First-principles data

Crystal & Space group & Case & Functional & Remark & Result & experiment \\
\hline
TaAgAl2 & #123 & - & PBEsol & doubtful & unscreened plasma frequency along c 4.144 eV & - \\
TiAgCu2 & I4/mmm & on the lattice of TiRhCu2 & r2SCAN & doubtful & unscreened plasma frequency along c 2.026 eV & - \\
Ti4Pt & #166 & - & r2SCAN & doubtful & unscreened plasma frequency along c 3.098 eV & - \\
TiAu2Zn & #123 & - & r2SCAN & doubtful & unscreened plasma frequency along c 5.355 eV & - \\
BaPdAlGa & #160 & lattice fixed to that of BaPdZnGa & PBEsol & doubtful & unscreened plasma frequency along c 3.061 eV; ρλ along the c-axis 16.52 10⁻¹⁶ Ω m² & - \\
TaAgCo2 & P4/mmm & - & r2SCAN & - & unscreened plasma frequency along c 2.270 eV; ρ × λ (directional average) 39.53 10⁻¹⁶ Ω m²; ab-plane ρ × λ 36.40 10⁻¹⁶ Ω m²; ρλ along the c-axis 47.76 10⁻¹⁶ Ω m² & - \\
SrAu2Zn2 & #139 & - & r2SCAN & doubtful & unscreened plasma frequency along c 5.027 eV & - \\
ordered W0.5Mo0.5Pt & #139 & - & PBEsol & - & unscreened plasma frequency along c 5.364 eV; ρ × λ (directional average) 10.37 10⁻¹⁶ Ω m²; ab-plane ρ × λ 11.04 10⁻¹⁶ Ω m²; ρλ along the c-axis 9.242 10⁻¹⁶ Ω m²; E − E(Pmm2) 63.76 meV atom⁻¹; Poisson's ratio ν_H in the Hill approximation 0.280 & - \\
MgLaPd2 & #166 & - & PBEsol & doubtful & unscreened plasma frequency along c 3.142 eV & - \\
BaAlIn3 & #107 & - & PBEsol & doubtful & unscreened plasma frequency along c 2.590 eV & - \\
ScHfZn4 & #123 & - & r2SCAN & doubtful & unscreened plasma frequency along c 5.140 eV; ρλ along the c-axis 11.76 10⁻¹⁶ Ω m² & - \\
YHf2 & #166 & - & r2SCAN & doubtful & unscreened plasma frequency along c 2.984 eV & - \\
Cu3Ag & #139 & lattice fixed to that of Pd3Ag & PBEsol & doubtful & unscreened plasma frequency along c 8.424 eV & - \\
Zr2Ti3Al & R-3m & - & r2SCAN & doubtful & unscreened plasma frequency along c 3.164 eV; ρλ along the c-axis 11.10 10⁻¹⁶ Ω m² & - \\
NbW2Au3 & #123 & lattice fixed to that of NbW2Ir3 & PBEsol & doubtful & unscreened plasma frequency along c 5.183 eV; ρλ along the c-axis 13.20 10⁻¹⁶ Ω m² & - \\
ScHfCu4 & #123 & lattice fixed to that of ScHfAu4 & PBEsol & doubtful & unscreened plasma frequency along c 2.200 eV; ρλ along the c-axis 56.70 10⁻¹⁶ Ω m² & - \\
Zr2PdN & #166 & lattice fixed to that of Ti2PdN & r2SCAN & doubtful & unscreened plasma frequency along c 2.868 eV; ρλ along the c-axis 29.65 10⁻¹⁶ Ω m² & - \\
La2NiGa & #123 & - & PBEsol & doubtful: two programs disagree under PBEsol & unscreened plasma frequency along c 4.104 eV; ρλ along the c-axis 14.24 10⁻¹⁶ Ω m² & - \\
TaTiW3 & I4mm & - & r2SCAN & doubtful & unscreened plasma frequency along c 5.220 eV & - \\
ordered NbAs0.5P0.5 & #160 & lattice fixed to that of Hf2AsP & PBEsol & doubtful & unscreened plasma frequency along c 5.711 eV; ρλ along the c-axis 7.150 10⁻¹⁶ Ω m² & - \\
Lu2AuCuGe2 & #156 & lattice fixed to that of Y2AuCuGe2 & PBEsol & doubtful & unscreened plasma frequency along c 1.205 eV; ρλ along the c-axis 125.0 10⁻¹⁶ Ω m² & - \\
Zr2ZnAl & #139 & - & PBEsol & doubtful & unscreened plasma frequency along c 3.193 eV & - \\
Ba2CuZnGe2 & #187 & lattice fixed to that of Ba2CuZnSn2 & PBEsol & doubtful & unscreened plasma frequency along c 0.544 eV; ρλ along the c-axis 309.6 10⁻¹⁶ Ω m² & - \\
Ba2Zn2GeSn & #187 & - & PBEsol & doubtful & unscreened plasma frequency along c 1.087 eV & - \\
BaPd2Zn & #166 & - & r2SCAN & doubtful & unscreened plasma frequency along c 3.265 eV & - \\
V4Pt & R-3m & - & PBEsol & doubtful & unscreened plasma frequency along c 4.850 eV & - \\
delafossite PdCoO2 & R-3m & - & r2SCAN & doubtful: two programs disagree under PBEsol & unscreened plasma frequency along c 0.269 eV; ρλ along the c-axis 4496 10⁻¹⁶ Ω m² & plasma energy 0.285 eV (along c, at room temperature, from a fit to reflectance spectra, on a single crystal) \\
NiCu & #187 & lattice fixed to that of PdCu & r2SCAN & - & unscreened plasma frequency along c 6.506 eV; ρ × λ (directional average) 6.892 10⁻¹⁶ Ω m²; ab-plane ρ × λ 7.149 10⁻¹⁶ Ω m²; ρλ along the c-axis 6.428 10⁻¹⁶ Ω m² & - \\
WRu5 & #189 & - & r2SCAN & doubtful & unscreened plasma frequency along c 4.956 eV & - \\
Ti3MoGa2 & #123 & - & PBEsol & doubtful & unscreened plasma frequency along c 1.809 eV & - \\
Au3AgCu2 & #123 & lattice fixed to that of Pd3AgCu2 & PBEsol & doubtful & unscreened plasma frequency along c 8.020 eV & - \\
Pd3AgCu2 & #123 & - & PBEsol & doubtful & unscreened plasma frequency along c 4.643 eV & - \\